Simulation summary

Ta₃VW₄ (space group #65)
functional: DFT-r2SCAN
density: 16.98 g/cm³
mean distance to the nearest neighbour: 2.747 Å
lattice constant a: 6.384 Å
lattice constant b: 9.070 Å
lattice constant c: 4.489 Å
mean distance from the V site to its 8 nearest neighbours: 2.753 Å

BaS₃ (space group #63)
functional: DFT-r2SCAN
density: 3.183 g/cm³
mean distance to the nearest neighbour: 2.338 Å
lattice constant a: 7.951 Å
lattice constant b: 10.46 Å
lattice constant c: 5.860 Å
mean distance from the S site to its first shell of neighbours: 2.073 Å
lab value: BaS3 (P-421m): density 3.94 g/cm³

Mg5OSe4 (space group Immm)
functional: DFT-r2SCAN
density: 4.134 g/cm³
mean distance to the nearest neighbour: 2.534 Å
lattice constant a: 3.646 Å
lattice constant b: 5.315 Å
lattice constant c: 18.80 Å
mean distance from the O site to its 6 nearest neighbours: 2.441 Å

MgOCl (space group #12)
functional: HSE06+D3
density: 2.682 g/cm³
mean distance to the nearest neighbour: 2.015 Å
lattice constant a: 5.702 Å
lattice constant b: 3.841 Å
lattice constant c: 8.662 Å
β of the conventional cell: 98.48 °

Ta₃W₅ (space group #229)
functional: DFT-r2SCAN
density: 18.36 g/cm³
mean distance to the nearest neighbour: 2.779 Å
lattice constant a: 6.419 Å
mean distance from the Ta site to its 8 nearest neighbours: 2.779 Å

Ti₃WO₈ (space group #71)
functional: DFT-r2SCAN
density: 5.900 g/cm³
mean distance to the nearest neighbour: 1.960 Å
lattice constant a: 5.928 Å
lattice constant b: 6.527 Å
lattice constant c: 6.625 Å
mean distance from the Ti site to its 6 nearest neighbours: 1.980 Å

Ba2RuGaO6 (space group Fm-3m)
functional: DFT-HSE06
remark: not the ground state
density: 7.140 g/cm³
mean distance to the nearest neighbour: 2.136 Å
lattice constant a: 7.956 Å
mean distance from the Ga site to its 6 nearest neighbours: 2.020 Å

NbO₂ (space group #205)
functional: DFT-r2SCAN
density: 6.428 g/cm³
mean distance to the nearest neighbour: 2.065 Å
lattice constant a: 5.053 Å
mean distance from the Nb site to its 6 nearest neighbours: 2.065 Å
lab value: NbO2 (tetragonal, I41/a): density 5.9 g/cm³ (theoretical density)

SrWO₄ (space group #13)
functional: DFT-PBEsol
density: 6.754 g/cm³
mean distance to the nearest neighbour: 1.932 Å
lattice constant a: 5.369 Å
lattice constant b: 5.783 Å
lattice constant c: 5.332 Å
β of the conventional cell: 94.84 °
lab value: SrWO4 (scheelite, I41/a): density 6.35 g/cm³ (calculated from X-ray cell)

Zr₂NiSi₂ (space group #127)
functional: DFT-r2SCAN
density: 6.148 g/cm³
mean distance to the nearest neighbour: 2.508 Å
lattice constant a: 6.243 Å
lattice constant c: 4.121 Å
mean distance from the Ni site to its 4 nearest neighbours: 2.430 Å

FeP (space group #109)
functional: DFT-PBEsol
density: 6.282 g/cm³
mean distance to the nearest neighbour: 2.268 Å
lattice constant a: 2.908 Å
lattice constant c: 10.86 Å
mean distance from the Fe site to its 6 nearest neighbours: 2.272 Å
lab value: FeP (orthorhombic, Pnma): density 6.07 g/cm³

SrAu₂Si₂ (space group #139)
functional: DFT-r2SCAN
density: 9.000 g/cm³
mean distance to the nearest neighbour: 2.656 Å
lattice constant a: 4.427 Å
lattice constant c: 10.13 Å
mean distance from the Sr site to its 16 nearest neighbours: 3.355 Å
lab value: a = 4.37, c = 10.14 Å (diffraction)

Na₂SrBr₄ (space group #12)
functional: DFT-r2SCAN
density: 3.303 g/cm³
mean distance to the nearest neighbour: 2.900 Å
lattice constant a: 15.47 Å
lattice constant b: 4.438 Å
lattice constant c: 7.278 Å
β of the conventional cell: 114.3 °

TiNb₃S₈ (space group #12)
functional: r2SCAN+D3(BJ)
density: 4.189 g/cm³
mean distance to the nearest neighbour: 2.446 Å
lattice constant a: 11.70 Å
lattice constant b: 6.748 Å
lattice constant c: 8.274 Å
β of the conventional cell: 134.9 °

Mg₃Zn₂S₃Se₂ (space group #160)
functional: DFT-r2SCAN
density: 3.341 g/cm³
mean distance to the nearest neighbour: 2.406 Å
lattice constant a: 4.009 Å
lattice constant c: 49.04 Å
mean distance from the Mg site to its 4 nearest neighbours: 2.470 Å

Sc2TiGeO7 (space group Cm)
functional: DFT-r2SCAN
density: 3.783 g/cm³
mean distance to the nearest neighbour: 1.836 Å
lattice constant a: 6.477 Å
lattice constant b: 8.811 Å
lattice constant c: 5.065 Å
β of the conventional cell: 101.8 °